{"compound": "celestine (SrSO4)", "space_group": "Pnma", "method": "RPBE", "remark": "of the electrons alone, at long wavelengths", "refractive index": 1.63, "birefringence": 0.00855, "observed": "refractive index 1.62 (celestite, at 589 nm, birefringent), size of the birefringence 0.009 (celestite, single crystal, at 589 nm)"}
{"compound": "α-BiB3O6", "space_group": "C2", "method": "r2SCAN+rVV10", "volume [Å³/atom]": 10.8, "observed": "volume 11.13 Å³/atom (diffraction)"}
{"compound": "CsCdInTe3", "space_group": "C2/c", "method": "vdW-DF3-opt2", "formation energy [eV/atom]": -0.61}
{"compound": "full-Heusler Co2TiSn", "method": "PET-OMATPES (a learned potential that was trained on r2SCAN), at its own relaxed structure and not DFT's", "formation energy [eV/atom]": -0.39, "observed": "formation enthalpy -154 kJ/mol, or -0.398 eV/atom (powder, 298 K, high-temperature direct synthesis calorimetry)"}